First-principles data

With DFT (LDA), we obtain for WHfMo2Se8 (Pmm2) (remark: doubtful: it includes the strain energy of another functional's geometry) an energy of mixing from WMo3Se8 and WHf3Se8 in the Pmm2 structure of 37.19 meV/atom. Calculations on Pb<sub>Si</sub> in SnSiC<sub>2</sub> (R3m) (1 of 7 replaced) with vdW-DF-C09 (remark: doubtful: it includes the strain energy of another functional's geometry) yield a substitution energy of 2.8 eV. With AM05, we obtain for a film, in (10-10) orientation, of K<sub>2</sub>RhF<sub>6</sub> (potassium hexafluororhodate(IV)) (≈10 Å thick, K → Na substitution at the outermost K sites) a work function of 6.0 eV. With DFT (r2SCAN), we obtain for In substituting for Si (site 2 of 5) in Ge9Si5 (Cm) (1 in 15) (remark: doubtful: it includes the strain energy of another functional's geometry) a substitution energy of 0.7 eV. With DFT (PBE), we obtain for the (010) face of MgZn<sub>3</sub>O<sub>4</sub> (Amm2) (thickness t = 11.9 Å) an ionization energy of 5.9 eV. With DFT (PBEsol), we obtain for NbSiAs (P4/nmm) a volume of 16 Å³ per atom. When it is measured, the volume is 16.04 Å³/atom (diffraction). With DFT (PBEsol), we obtain for In<sub>2</sub>Ga<sub>2</sub>S<sub>3</sub>Se (Pm) a static dielectric constant of 19. Calculations on F substituting for O (next to 1 Ga and 3 Zn) in InGaZnO4 (R3m) (3.57% F) with DFT (PBE) yield a lattice constant a of 3.368 Å, a lattice constant c of 26.37 Å, a mean distance from the doped site to its 4 nearest neighbours of 2.233 Å and a change in volume per atom of 1.260 %. With SevenNet-0 (machine-learned potential), we obtain for CsKH<sub>2</sub>F<sub>4</sub> (I422) a volume of 17 Å³ per atom. Calculations on the (11-20) face of 2H delafossite silver cobalt oxide (thickness t = 4.3 Å) with PET-MAD-S 1.6 (machine-learned potential) yield a surface energy of 1.8 J/m². With DFT (PBE), we obtain for N substituting for O (site 6 of 8) in Hf2ZrTiO8 (Pmm2) (6.25% N) a net spin moment of the cell of 0.999 μB and a largest spin moment on one atom of 0.496 μB. With hybrid DFT (HSE06), we obtain for Si substituting for Bi in a sheet of BiSbTe3 (25% Si) (remark: doubtful) a work function of 5.2 eV. With DFT (PBE), we obtain for the (001) surface of reidite (ZrSiO4) (I41/a) (8.0 Å film) an electron affinity of 3.4 eV. With HSE06@PBE, we obtain for the (11-20) surface of wurtzite ZnS (P63mc) (5.7 Å film) an ionization energy of 7.0 eV. Experiment gives ZnS (phase not stated) an ionisation energy of 7.6 eV. Calculations on the (11-20) face of wurtzite cadmium oxide (thickness t = 7.3 Å) with r²SCAN+rVV10 (remark: doubtful: it includes the strain energy of another functional's geometry) yield a surface energy of 1.1 J/m². Experimentally, CdO (Fm-3m) has a mean surface energy of 0.5 J/m² (rough surface enthalpy from heat of dissolution of powder, heat of solution calorimetry). With HSE06@PBE, we obtain for the (110) face of BNbO<sub>4</sub> (I4<sub>1</sub>/amd) (thickness t = 6.7 Å) a calculated smallest direct gap of 4.812 eV. Calculations on the (11-20) face of Ag<sub>3</sub>Al<sub>4</sub> (R3m) (thickness t = 4.4 Å) with DFT (PBEsol) yield a work function of 4.5 eV. Calculations on SnGe2N4 (I-42d) with MACE-MPA-0 (machine-learned potential) yield a bulk modulus of 164 GPa. Calculations on V<sub>Pb</sub><sup>0</sup> in SnPbGe<sub>2</sub>Se<sub>4</sub> (Pm) (32 atoms/cell) with rVV10 yield a mean outward shift of the defect site's first shell of neighbours of -0.092 Å and a largest shift of a host atom of 1.097 Å. With DFT (PBEsol), we obtain for Co<sub>Ni</sub> (site 1 of 2) in Ni<sub>2</sub>GeSi (P2<sub>1</sub>/m) (dopant: Co, 6.25%) a density of states within about 0.4 eV of the Fermi level of 0.300 states/eV per atom. With DFT (r2SCAN), we obtain for the (11-20) surface of FeCo3 (P-6m2) (7.4 Å film) (remark: doubtful) a spin polarisation near the Fermi level of -54.60 %. With DFT (r2SCAN), we obtain for the (010) surface of SnSi2Ge3 (Imm2) (6.1 Å film, hydrogen-capped) an electron affinity of 3.1 eV. Calculations on the (001) surface of TaAs2 (C2/m) (6.7 Å film) with DFT (PBEsol) yield a mean distance to the nearest neighbour of 2.546 Å, a distance between the film's outermost nuclei of 5.138 Å and a shortest distance between two atoms of 2.458 Å. Calculations on PtCu3Sn4 (P2/m) with r²SCAN+SOC yield a density of states within about 0.4 eV of the Fermi level of 0.347 states/eV per atom. Calculations on AgCuAs2S2 (Pmn21) with PET-OMat-S (machine-learned potential) yield a bulk modulus of 56 GPa. Calculations on GaAlPSb (P3m1) with DFT (PBE) (remark: without LO-TO splitting) yield a highest zone-center phonon of 405 cm⁻¹. With DFT (PBE), we obtain for Nb<sub>Hf</sub> (next to 4 C and 2 N) in Hf<sub>3</sub>TiCN<sub>3</sub> (P4mm) (dopant: Nb, 8.33%) a density of states within about 0.4 eV of the Fermi level of 0.323 states/eV per atom. With DFT (PBEsol), we obtain for V<sub>Ge</sub><sup>0</sup> in simple cubic germanium (Pm-3m) (32 atoms/cell) a density of states within about 0.4 eV of the Fermi level of 0.445 states/eV per atom. With DFT (PBEsol), we obtain for V<sub>Pb</sub><sup>0</sup> in a sheet of PbSiCTe (36 atoms/cell) a height between the outermost atoms of 4.247 Å, a mean outward shift of the defect site's first shell of neighbours of 0.319 Å and a largest shift of a host atom of 0.329 Å. Calculations on an ultrathin sheet of 1T-hafnium diselenide (thickness of 2 layers) with DFT (LDA) yield an electron effective mass of 0.32 electron masses. With HSEsol, we obtain for the (001) surface of rock-salt YbS (Fm-3m) (11.3 Å film) (remark: 4f levels left out) a calculated band gap of 2.9 eV. When bulk YbS (Fm-3m) is measured, the band gap is 1.1 eV. Calculations on cubic dititanium carbide with DFT (PBE) yield a lattice constant a of 8.634 Å, a density of 4.448 g/cm³, a mean distance to the nearest neighbour of 2.108 Å and a shortest distance between two atoms of 2.108 Å. Measurements on Ti2C (Fd-3m) find a = 8.6 Å (ordered carbon vacancies, 33 at.% C).